DFT results

| crystal | symmetry | case | functional | result | expt. |
|---|---|---|---|---|---|
| wurtzite AlSb | P63mc | +0.5% biaxial strain in the (11-20) plane | DFT (PBE) | lowest optical phonon at the zone centre (negative if imaginary) 48.01 cm⁻¹ | - |
| ordered ZnS0.5Se0.5 | P3m1, trigonal | -1.2% (0001) biaxial strain | SevenNet-0 (machine-learned potential) | volume 22 Å³/atom | - |
| BiVSe4 | Cm, monoclinic | - | DFT-LDA | volume 23 Å³/atom | - |
| ordered WSe1.25Te0.75 | P3m1, trigonal | +0.75% (0001) biaxial strain | PBE+D3(BJ) | energy relative to the unstrained cell 1.443 meV/atom; mean in-plane stress, positive in tension 1.470 GPa | - |
| WCo | P-6m2 | - | DFT (PBEsol) | lowest optical phonon at the zone centre (negative if imaginary) 150.4 cm⁻¹ | - |
| BN | F-43m | - | r2SCAN+D4 | volume 6 Å³/atom | volume = 5.91 Å³/atom (diffraction) |
| V2Ni | Fm-3m, cubic | under 12 GPa pressure | WC | density of states within about 0.2 eV of the Fermi level 1.747 states/eV per atom; mean Fermi velocity 2.529 10⁵ m/s | - |
| gold(I) chloride (AuCl) | - | two-dimensional structure, ε_biax = +1% in plane | PBE+D3 | energy relative to the unstrained cell 0.132 meV/atom; mean in-plane stress, positive in tension 0.165 N/m | - |